| Formula | Symmetry | Method | Result | measured |
|---|---|---|---|---|
| Sn2P2S6 | Pc | rev-vdW-DF2 | cell parameter a 6.578 Å; b-axis length 7.466 Å; c-axis length 11.293 Å; β angle 124.19 degrees | a = 6.529, b = 7.485, c = 11.317 Å (on the paper's own axes) |
| hexagonal La₂O₃ | - | r²SCAN+D4 | cell parameter a 3.929 Å; c-axis length 6.097 Å | a = 3.937, c = 6.13 Å (hexagonal) |
| monoclinic Pb₂NbO₂(SeO₃)₂Cl | P2₁ | optB88-vdW | cell parameter a 8.526 Å; b-axis length 5.456 Å; c-axis length 10.768 Å; β angle 111.42 degrees | - |
| kamiokite (Fe₂Mo₃O₈) | - | r2SCAN meta-GGA | cell parameter a 5.772 Å; c-axis length 9.926 Å | a = 5.773, c = 10.054 Å (hexagonal kamiokite, paramagnetic, 300 K, powder X-ray diffraction refinement) |